DFT results

Task: estimate the HSE06 result for polar orthorhombic (Pca21) HfO2 with V on 12.5% of the cation sites and compensating vacancies on 3.12% of the cation sites (stress-free, one quasi-random Hf27V4O64 cell) (remark: not checked against measurements).
Answer: lattice constant a 5.325 Å, unit-cell edge b 4.987 Å and unit-cell parameter c 5.073 Å

Task: estimate the PBEsol result for wurtzite GaN containing 4.17 at.% scandium relative to total cations (cell and ions relaxed to zero stress, single Ga<sub>46</sub>Sc<sub>2</sub>N<sub>48</sub> SQS cell).
Answer: lattice constant a 3.196 Å and unit-cell parameter c 5.194 Å

Task: estimate the HSE06 result for La-doped polar orthorhombic (Pca2_1) HfO<sub>2</sub> with La on 6.25% of cation sites, compensating vacancies on 1.56% and uncompensated vacancies on 1.56% of the O sites (cell and ions relaxed to zero stress, single Hf<sub>30</sub>La<sub>2</sub>O<sub>62</sub> SQS cell) (remark: not checked against measurements).
Answer: lattice constant a 5.273 Å, unit-cell edge b 5.055 Å and unit-cell parameter c 5.101 Å

In the lab, HfSi (Pnma) shows a = 6.889, b = 3.772, c = 5.223 Å (diffraction, on the paper's own axes).
Task: estimate the RPBE result for FeB-type hafnium monosilicide.
Answer: a 6.946 Å, unit-cell edge length b 3.8166 Å and c-axis length 5.2799 Å